First-principles data

With r²SCAN+U, we obtain for Fe6La2CaBa3O16 [#99] a formation energy per atom of -2.5 eV/atom.

Calculations on CaFeVSb2P6O24 [#146] with r²SCAN+U yield a formation energy per atom of -2.4 eV/atom.

With r²SCAN+rVV10, we obtain for ZnPdNb6 [#200] a formation energy per atom of -0.1 eV/atom.

Calculations on GeSiO4 [P3121] with r²SCAN+rVV10 yield a formation energy per atom of -2.4 eV/atom.

With HSE, we obtain for Ta3Mg3N7 [#146] a formation energy per atom of -1.1 eV/atom.

Calculations on Ba6Sc2Ti4O17 [P63/mmc] with HSE yield a formation energy per atom of -3.3 eV/atom.

With r²SCAN, we obtain for RbBO2 [#167] a formation energy per atom of -2.4 eV/atom. Measurements on RbBO2 (R-3c) find a formation enthalpy of -232 kcal/mol (298 K).

With HSEsol, we obtain for GdAgHg7Cd3Te4Se8 [P1] a formation energy per atom of -0.5 eV/atom.

With r²SCAN, we obtain for GdAl34BN36 [P3m1] a formation energy per atom of -1.6 eV/atom.

Calculations on MnCuO3 [#2] with r²SCAN+U yield a formation energy per atom of -1.4 eV/atom.

With r²SCAN, we obtain for TaZr2C3 [#164] a formation energy per atom of -0.9 eV/atom.

Calculations on Al2PtIr2VTa2Sb [#119] with r²SCAN yield a formation energy per atom of -0.7 eV/atom.

With r²SCAN, we obtain for Tl31BiP16O56 [#8] a formation energy per atom of -1.8 eV/atom.

Calculations on CuNi2MnMg2 [#63] with r²SCAN yield a formation energy per atom of -0.2 eV/atom.

Calculations on NiRhAs [P4/nmm] with r²SCAN yield a formation energy per atom of -0.4 eV/atom.

Calculations on Nb3HfS2 [#99] with r²SCAN+rVV10 yield a formation energy per atom of -0.9 eV/atom.

With r²SCAN, we obtain for Ti3La2Rb2O10 [#14] a formation energy per atom of -3.3 eV/atom.

With LDA, we obtain for Sc6Cu16Si7 [Fm-3m] a formation energy per atom of -0.5 eV/atom.

With r²SCAN+rVV10, we obtain for SiSe2 [#122] a formation energy per atom of -0.5 eV/atom. In the lab, SiSe2 (Ibam) shows a formation enthalpy of -0.61 eV/atom (298 K, thermochemical tables).

With r²SCAN+rVV10, we obtain for In23MnAs8Se23Br [#8] a formation energy per atom of -0.6 eV/atom.

Calculations on ScCoSn [F-43m] with r²SCAN yield a formation energy per atom of -0.4 eV/atom.

With r²SCAN, we obtain for NbKO2 [#189] a formation energy per atom of -2.2 eV/atom.

With HSE, we obtain for Pb2O3 [#161] a formation energy per atom of -0.8 eV/atom. When Pb2O3 (P21/c) is measured, the formation enthalpy is -491.7 kJ/mol (298 K).

Calculations on Bi2NiAc [#129] with GGA-PBEsol yield a formation energy per atom of -0.5 eV/atom.

Calculations on Na5TlC12(BH4)2 [#164] with r²SCAN+rVV10 yield a formation energy per atom of -0.2 eV/atom.

Calculations on Na7Be8MnSiO32As7 [#1] with r²SCAN yield a formation energy per atom of -2.1 eV/atom.

With r²SCAN, we obtain for In2SiF6 [P-3m1] a formation energy per atom of -2.7 eV/atom.

With r²SCAN, we obtain for Ca2PbTiSi2O10 [P-1] a formation energy per atom of -2.8 eV/atom.

Calculations on Ir4LuB4 [#137] with r²SCAN yield a formation energy per atom of -0.5 eV/atom.

With r²SCAN+rVV10, we obtain for Ba2PdGeO6 [Fm-3m] a formation energy per atom of -2.0 eV/atom.

With r²SCAN, we obtain for Al3CoZr2 [#166] a formation energy per atom of -0.5 eV/atom.

With GGA-PBEsol, we obtain for In2Tl2PtPd3CaBa [#6] a formation energy per atom of -0.5 eV/atom.